Compound, Space group, Case, Theory, Remark, Conduction-band effective mass [m_0], experiment
Cs3PSeS2, Cm, Cm order with 33% unlike pairs, r²SCAN, -, 0.73, -
MgLi2PbS4, I-42m, -, r2SCAN-L, -, 0.37, -
3R-MoSe2, R3m, -2% uniaxial strain along [0001], vdW-DF-cx, -, 0.60, "MoSe2 (1H monolayer, P63/mmc): electron mass = 0.8 m_e (monolayer, temperature dependence of Shubnikov-de Haas oscillation amplitude)"
C₄H₉N₇, "P2₁/m, #11", at 2 gigapascals, rVV10, doubtful, 2.96, -